We ran DFT (r2SCAN) on Ni3Pt4Al(112) surface (No. 139) and found that its surface energy σ is 1.97 J m⁻².
We ran DD-r2SCANH with spin-orbit coupling on CuZn2AlS4 (I-42m) and found that its calculated band gap is 3.52 eV.
When Zr2Be17 (No. 166) is calculated with DFT (r2SCAN), the volume is 9.4 Å³/atom.
When W18O49 (No. 10) is calculated with DFT (r2SCAN), the bulk modulus B is 213 GPa.
We ran r2SCAN+rVV10 on Mg2HgZn2Se5 (No. 8) and found that its modulus of elasticity in shear is 20 GPa and its tensile modulus is 54 GPa.
When CaTi3O7 (No. 62) is calculated with DFT (r2SCAN), the volume is 13.3 Å³/atom.
When B3 BeS is calculated with r2SCAN+rVV10, the ΔH_f is -1.24 eV/atom. When it is measured, the formation enthalpy is -55.8 kcal/mol, or -1.21 eV/atom (298 K).
We ran r2SCAN+rVV10 on HgCd2SeS2 (No. 36) and found that its ΔH_f is -0.58 eV/atom.
When Heusler Ni2NbGa(110) surface (No. 225) is calculated with DFT (r2SCAN), the non-dissociative NH3 adsorption energy with the r2SCAN functional is -1.35 eV.
We ran r2SCAN+rVV10 on HfSiS (No. 129) and found that its volume is 16.5 Å³/atom. When it is measured, the volume is 16.52 Å³/atom (diffraction).
When thortveitite-type Mn2P2O7 (C2/m) is calculated with r2SCAN+U, the OH adsorption free energy is 1.23 eV, the OER overpotential is 0.93 V, the reaction Gibbs energy ΔG of the OH-to-O step is 2.16 eV and the distance of the descriptor ΔG(*O) − ΔG(*OH) from 1.6 eV is 0.56 eV.
We ran r2SCAN, against HSE06's band edges on scandium incorporated on the tin sublattice in Ca2SnO4 (No. 55) and found that its acceptor ionization energy ΔE_A from the valence band edge is 1.30 eV and its ionisation energy of the defect's deepest level with respect to the closer band edge is 1.30 eV.